DFT results

## ordered Si0.5Ge0.5 in R3m, (0001) plane strained biaxially by +1%
DFT (PBEsol) results
volume per atom: 21.6 Å3/atom

## FeTaO4 in Cmm2
LAK results
remark: not the ground state; doubtful: it includes the strain energy of another functional's geometry
relative energy vs. the P21/c polymorph: -14.58 meV/atom

## CrNbS4 in Cmmm, ferromagnetic (010) planes stacked antiferromagnetically
r2SCAN meta-GGA results
theoretical energy band gap: 0.00 eV

## ScInN2 in P4/mmm, +1% uniaxial strain along [001]
DFT (PBE) results
lowest zone-center optical phonon frequency (negative if imaginary): 141.5 cm-1

## GeY2Sb2Te7 in P3m1, +3% biaxial strain in the (0001) plane, other dimensions held
HSE06@PBE results
theoretical energy band gap: 0.79 eV

## CuGaSSe in Cc
PET-OMat-S (machine-learned potential) results
isotropic shear modulus μ (Hill approximation): 30.95 GPa
Hill Young's modulus EH: 80.41 GPa

## beta-molybdenum ditelluride, (001)-plane biaxial strain: +4.5%, cell clamped out of plane
PBE+D3(BJ) results
average DOS within approximately ±0.4 eV of the Fermi level: 0.435 states/eV per atom
half-trace of the in-plane stress tensor (compression negative): 6.884 GPa

## indium monotelluride in P6_3/mmc
B3LYP results
theoretical Eg^dir: 1.330 eV
lab value: InTe (P63/mmc): band gap = 2.1 eV (film, 1 layer, scanning tunnelling spectroscopy)

## LiBiHf2O6 in C2/m, -0.8% biaxial strain in the (001) plane
MACE-MPA-0+D3(BJ) (machine-learned potential) results
E_strain: 0.756 meV/atom
half-trace of the in-plane stress tensor (compression negative): -0.991 GPa

## Pb3ZnSe4 in P3m1
DFT (PBEsol) results
volume per atom: 32.5 Å3/atom

## TiPdSi2 in Pmc2_1, -3.6% [001] uniaxial strain
r2SCAN meta-GGA results
average DOS within approximately ±0.2 eV of the Fermi level: 0.362 states/eV per atom
E_strain: 5.674 meV/atom
uniaxial stress (+ tensile, − compressive): -3.670 GPa

## Fe4Co5Ni in P4/mmm, -1.5% uniaxial strain along [100]
EAM (force field) results
volume per atom: 11.3 Å3/atom